DFT results

Crystal  Space group  System  Theory  Remark  Result  experiment
BiAsSeTe2  R3m  -  optB88-vdW  -  bulk modulus 31 GPa  -
antifluorite magnesium plumbide  -  -  DFT-LDA  -  shear modulus (Hill average) 26.05 GPa; Young's modulus (Hill average) 64.84 GPa; elastic constant C11 72.43 GPa; elastic constant C12 27.31 GPa; elastic constant C44 28.67 GPa; Poisson's ratio (Hill average) 0.245  shear modulus = 28.4 GPa (Voigt average from measured stiffnesses), Young's modulus = 68.2 GPa, C11 = 71.7 GPa, C12 = 22.1 GPa, C44 = 30.9 GPa, Poisson's ratio = 0.21
GeSi5  C2/m  +2% uniaxial strain parallel to [010]  GFN1-xTB (tight binding)  -  volume 22.6 Å³/atom  -
PbTiSr2O6  Fm-3m  -  WC  -  hole mass (harmonic mean over directions) 1.189 m_e; shear modulus (Hill average) 70.52 GPa; Young's modulus (Hill average) 183.4 GPa; elastic constant C11 296.4 GPa; elastic constant C12 81.18 GPa  -
GeTi3O8  C222  with the lattice vectors of HfTi3O8  HSE06 hybrid DFT  -  theoretical band gap 3.92 eV  -
Mo3WS8  Pmm2  -  PBE+D3(BJ)  without LO-TO splitting  top optical phonon 467 cm-1  -
rhombohedral indium monoselenide  -  +1.6% uniaxial strain parallel to [11-20]  PBE+D3(BJ)  -  lattice constant a 4.040 Å; lattice constant c 24.79 Å; density 5.457 g/cm³; mean distance to the nearest neighbour 2.661 Å; shortest distance from In to its first shell of neighbours 2.660 Å; longest distance from In to its first shell of neighbours 2.795 Å  unstrained InSe (rhombohedral, R3m): a = 4.005, c = 24.96 Å (X-ray diffraction), density = 5.53 g/cm³
AlIn3N4  Pm  -  SevenNet-l3i5 (machine-learned potential)  -  bulk modulus 142 GPa  -
Ti2CaBaO6  P4mm  -  WC  doubtful  mean electron mass 0.67 m_e  -
silicon carbide  C2/m  -  GGA-PBE  -  density of states within about 0.4 eV of the Fermi level 0.071 states/eV per atom  -
B2TaNbO8  I-4m2  -  DFT-LDA  -  bulk modulus 302 GPa  -
BaTiSb2  I4/mmm  -  SevenNet-l3i5 (machine-learned potential)  -  energy of formation -0.69 eV/atom  -
Cu4GaVO8  I-4m2  -  GGA-PBEsol  -  energy of formation -1.19 eV/atom  -
Ga2AsSb  P3m1  on the lattice of In2AsSb  DFT-LDA  -  lowest optical phonon at the zone centre (negative if imaginary) 53.68 cm⁻¹  -
V2SnSiH2  Pmm2  -  PET-OMat-S (machine-learned potential)  -  energy of formation -0.05 eV/atom  -
wurtzite aluminum antimonide  -  -  GW (G₀W₀@PBEsol)  -  theoretical band gap 1.67 eV  AlSb (phase not stated): band gap = 1.6 eV (indirect, conduction minimum at X)
AlGa3O6  Cm  applied [100]–[010] shear of +3%  WC  -  hole mass (harmonic mean over directions) 3.384 m_e  -
GaInS3  R-3  -  GGA-PBE  -  density 4.506 g/cm³; mean distance to the nearest neighbour 2.468 Å; lattice constant a 6.415 Å; lattice constant c 17.41 Å; mean distance from the S site to its 4 nearest neighbours 2.576 Å  -
BaS  P63/mmc  started as NiAs type  r2SCAN meta-GGA  -  energy relative to the rocksalt structure 104.0 meV/atom  -
MoReSe4  P-6m2  -  r2SCAN meta-GGA  -  density of states within about 0.2 eV of the Fermi level 0.530 states/eV per atom  -
Ni3PdSi4  Pm  -0.5% uniaxial strain parallel to [100]  GGA-PBE  -  volume 12.9 Å³/atom  -
GeSi3C4  P3m1  -1.5% uniaxial strain parallel to [0001]  GLLB-SC  -  mean electron mass 0.37 m_e  -
cubic perovskite lead metastannate  -  -  optB88-vdW  -  theoretical smallest direct gap 1.567 eV  PbSnO3 (Fd-3m): band gap = 2.8 eV (powder, UV-vis diffuse reflectance)
matlockite-type bismuth oxide bromide  -  +0.75% uniaxial strain parallel to [100]  rev-vdW-DF2  -  lowest optical phonon at the zone centre (negative if imaginary) 62.09 cm⁻¹  -
InTe  P-6m2  +0.75% biaxial strain in the (0001) plane  PET-OMat-S+D3(BJ) (machine-learned potential)  -  volume 35.6 Å³/atom  unstrained InTe (Fm-3m): volume = 29.22 Å³/atom (diffraction)
Co2ReGa  Fm-3m  -  GGA-PBEsol  -  theoretical band gap 0.00 eV  -
NbTa6C7  Immm  biaxially strained by +2% in the (010) plane, cell otherwise fixed  GGA-PBEsol  -  density of states within about 0.4 eV of the Fermi level 0.334 states/eV per atom; energy relative to the unstrained cell 23.47 meV/atom; mean in-plane stress, positive in tension 16.13 GPa  -
SnPbBr4  R-3m  -  r²SCAN+rVV10  -  volume 34.3 Å³/atom  -
Ga4AlN5  I-4m2  -  GGA-PBE  -  volume 11.5 Å³/atom  -
CuLi3B4C4  P2/m  +1.5% uniaxial strain parallel to [001]  GGA-PBE  -  longest distance from B to its first shell of neighbours 1.602 Å; mean transverse strain -0.279 %  -
GaIn5Se5S  P3m1  -  PBEsol+D3  doubtful: the gap is so narrow that the bands may be inverted  hole mass (harmonic mean over directions) 0.101 m_e  -
GaY4N5  R-3m  -  GGA-PBEsol  -  density 6.185 g/cm³; mean distance to the nearest neighbour 2.356 Å; lattice constant a 3.379 Å; lattice constant c 40.36 Å; mean distance from the Y site to its 6 nearest neighbours 2.399 Å  -